Calculated properties

In experiments on Ca3WO6 (P21/c), the volume is 12.91 Å³/atom (diffraction). tricalcium tungstate (Ca3WO6) (C2/m) was studied in DFT (PBEsol), where its average volume per atom equals 12.9 Å³ per atom.